Computed values

HSEsol predicts that chalcopyrite CuAlTe$_2$ has a calculated energy gap of 2.13 eV. When it is measured, the band gap is 2.06 eV. BLYP gives CrAu$_5$ (Cmmm) a calculated energy gap of 0.00 eV. HSE06 gives SiGeO4 (P21) (2 + 2 superlattice) a calculated energy gap of 6.28 eV. PBEsol+DMFT predicts that CrMnP$_2$ (Pmn2$_1$) has a calculated energy gap of 0.00 eV. LAK predicts that Rh$_8$CuNi (P4/mmm) (1/1 SL) has a calculated energy gap of 0.00 eV. HSE12 gives inverse perovskite Ti$_3$InN a calculated energy gap of 0.00 eV. HSE06 gives BaSrGaNbO$_6$ (F-43m) (1/1 SL) a calculated energy gap of 4.95 eV. PBEsol+DMFT gives ordered Ta$_{1.5}$Nb$_{1.5}$Zn (R32) (1/1 SL) a calculated energy gap of 0.00 eV. HSE12s predicts that a two-dimensional crystal of SrH$_2$S$_2$ has a calculated energy gap of 4.93 eV. HSE06 gives TiMoS$_2$TeSe (P3m1) (1/1 SL) a calculated energy gap of 0.00 eV. HSE06 gives Ti$_6$HfAl (P-3m1) (2/2 SL) a calculated energy gap of 0.00 eV. HSE06 predicts that D019 Ni$_3$Sn has a calculated energy gap of 0.00 eV. Experiment gives it a band gap of 0 eV (metallic, no gap). SCAN predicts that Sr$_2$H$_2$O$_2$ClBr (P3m1) has a calculated energy gap of 5.12 eV. vdW-DF2 predicts that ordered Mg$_{0.75}$Zn$_{0.25}$Se$_{0.5}$S$_{0.5}$ (Cmm2) (1/1 SL) has a calculated energy gap of 2.07 eV. HSE06 predicts that MoSi2-type Ti$_2$Zn (I4/mmm) has a calculated energy gap of 0.00 eV. PBEsol gives InAl2NAs2 (P3m1) a calculated energy gap of 0.00 eV. HSE06 predicts that InS (Pnnm) has a calculated energy gap of 2.23 eV. Experimentally, InS (Pnnm) has a band gap of 1.9 eV (single crystal, 300 K, optical measurements). HISS predicts that ordered Sr$_{0.5}$Ca$_{0.5}$GeO$_3$ (P4/mmm) (1/1 SL) has a calculated energy gap of 3.75 eV. LAK predicts that ordered Hf$_{0.5}$Zr$_{0.5}$S$_{0.5}$Se$_{1.5}$ (Pm) has a calculated energy gap of 0.95 eV. HISS gives Ni$_6$MnBi (Fm-3m) (1/1 SL) a calculated energy gap of 0.00 eV. r2SCAN predicts that ordered Sr$_{0.5}$Ca$_{0.5}$NbO$_3$ (P4/mmm) (1/1 SL) has a calculated energy gap of 0.00 eV. mBEEF gives eta-AuSn4 (Ccce) a calculated energy gap of 0.00 eV. r2SCAN gives AgCd$_5$ (P4/mmm) a calculated energy gap of 0.00 eV. TASK gives YZnAsO (P4/nmm) a calculated energy gap of 2.15 eV. As measured, it has a band gap of 1.9 eV (optical).